DFT results

Q: What does PBEsol give for AgAu3 (space group Cmmm, #65)?
A: The resistivity ρ at 300 K is 2.6 μΩ·cm.

Q: What does HSEsol+SOC give for SbGaO3 (space group Pcca, #54)?
A: The frequency of the highest optical mode at Γ in the computed cell is 830.0 cm⁻¹.

Task: estimate the r²SCAN result for AgSrSCl (space group P4/nmm, #129) (uniaxial [001] strain of -2.4%).
Answer: average volume per atom 22.9 Å^3/atom

Task: estimate the r²SCAN+D3(BJ) result for scandium(III) iodide (space group R-3, #148) (under biaxial strain of +3% in the (0001) plane, other dimensions fixed).
Answer: mean distance to the closest neighbouring atom 2.902 Å, shortest center-to-vertex distance in the I coordination polyhedron 2.902 Å and first-shell I bond distance (max.) 2.903 Å

Q: What does PET-OMat-S (machine-learned potential) give for PdMnHf2 (space group Fm-3m, #225) (remark: without LO-TO splitting)?
A: The maximum zone-center phonon frequency (no LO-TO splitting) is 170 cm⁻¹.

Q: What does HSE06 give for indium(II) sulfide (space group Cmcm, #63)?
A: The average volume per atom is 22.4 Å^3/atom.
Experimentally, InS (Pnnm) has a volume of 23.29 Å³/atom (diffraction).

Q: What does r²SCAN+SOC give for Zr2S (space group P6_3/mmc, #194) (uniaxial [0001] strain of -1.5%)?
A: The DOS near EF (about ±0.2 eV) is 0.362 states/eV per atom, the E_strained − E_unstrained is 3.106 meV/atom and the uniaxial stress (tension positive) is -3.378 GPa.

Q: What does DD-PBE0+SOC give for V2BiTaO10 (space group Amm2, #38)?
A: The theoretical minimum direct energy gap is 2.780 eV.